Calculated properties

Compound	Space group	Case	Theory	Result	expt.
Rh4YGe6	I-42m	Be at an interstitial site	r2SCAN	Be–host binding energy for a single guest atom -0.85 eV; ΔV_rel(Be_i) 3.5 Å³; ΔM_tot of the cell on adding one Be atom 0.00 μB	-
Ag3Sb	Pmmn	-	r2SCAN	cell volume per atom 19.5 A^3/atom	volume = 19.03 Å³/atom (diffraction)
Bi2Au2Ca3	Cmmm	(131) face	r2SCAN	surface energy per unit area 0.59 J/m2	-
tetragonal germanium oxide	-	-	r2SCAN+U	net magnetic moment μ 0.00 μB per atom	-
BiY2O	P4/nmm	(111) face	r2SCAN+rVV10	surface energy per unit area 1.04 J/m2	-
Hf5ScN5	C2/m	(010) face	r2SCAN	surface energy per unit area 1.68 J/m2	-
YbMg2Bi2	P-3m1	-	r2SCAN+rVV10	bulk modulus K 42 GPa	bulk modulus = 37.6 GPa (synchrotron XRD in a diamond anvil cell)
TiLuGe	P4/nmm	-	r2SCAN	crystal density 8.19 g/cm^3; energy relative to the most stable decomposition products -53 meV atom⁻¹; cohesive energy (E_coh) 5.07 eV atom⁻¹; DOS at E_F 0.40 per eV per atom	-